formula, symmetry, case, method, calculated E_gap [eV], expt.
rhombohedral Zn₂RbBO₃Cl₂, R32, under 3 GPa pressure, HSE, 5.80, Zn2RbBO3Cl2 (R32) at ambient pressure: optical gap = 6.26 eV (UV absorption)
rhombohedral Al₄HgAs₄S, R3m, -, HISS, 2.47, -